(110)-oriented LiFe4N4 surface (space group P-43m, #215) | r2SCAN | surface energy per unit area 0.87 J m⁻²
InZrN (space group P4/nmm, #129) | r2SCAN | volume 16.9 Å³ per atom
Cs5CBr4 (space group P-1, #2) | r2SCAN | calculated band gap 2.81 eV
MgHfZn2 (space group P63/mmc) | r2SCAN | ρ 7.91 g/cm³ | energy relative to competing phases 125 meV/atom | cohesive energy of the solid 2.84 eV atom⁻¹ | DOS at the Fermi level 0.31 per eV per atom
In2Ge (space group P63/mmc, #194) | r2SCAN | volume 25.3 Å³ per atom
Co2NiGe (space group F-43m, #216) | r2SCAN | ρ 8.94 g/cm³ | energy relative to competing phases 115 meV/atom | cohesive energy of the solid 4.49 eV atom⁻¹ | DOS at the Fermi level 0.80 per eV per atom
La2ZnRhSe6 (space group P1, #1), NSP calculation | r2SCAN+rVV10 | ρ 6.35 g/cm³ | cohesive energy of the solid 4.63 eV atom⁻¹
Ti2AlN (space group P63/mmc) | HSE06 | volume 12.9 Å³ per atom
BiNbReO6 (space group P21, #4) | HSE06 | E_f -1.82 eV atom⁻¹
GaMo3O6 (space group P-1, #2) | r2SCAN | E_f -1.88 eV atom⁻¹
NaNiOsO4 (space group Pmc21, #26) | r2SCAN+U | largest atom-resolved magnetic moment 1.62 Bohr magnetons | J_s 0.09 T | magnitude of the spin polarization at the Fermi level 53 % | lowest energy among non-FM spin configurations, referenced to FM -100.5 meV per magnetic atom
W4CrFePtCu (space group P4/nmm, #129) | r2SCAN | ρ 15.64 g/cm³ | energy relative to competing phases 100 meV/atom | cohesive energy of the solid 6.22 eV atom⁻¹ | DOS at the Fermi level 0.43 per eV per atom
tin monoxide (space group P21/c, #14) | r2SCAN+rVV10 | volume 19.1 Å³ per atom [lab value: SnO (P4/nmm): volume 17.48 Å³/atom (diffraction)]
zavaritskite (bismuth oxyfluoride) | DD-RSH-CAM with spin-orbit coupling | calculated DD-RSH-CAM minimum direct gap minus fundamental gap 0.00 eV
Sr3YFeN4 (space group P-1) | r2SCAN | calculated minimum direct energy gap 0.77 eV
ScFe (space group P21/m) | r2SCAN | calculated band gap 0.00 eV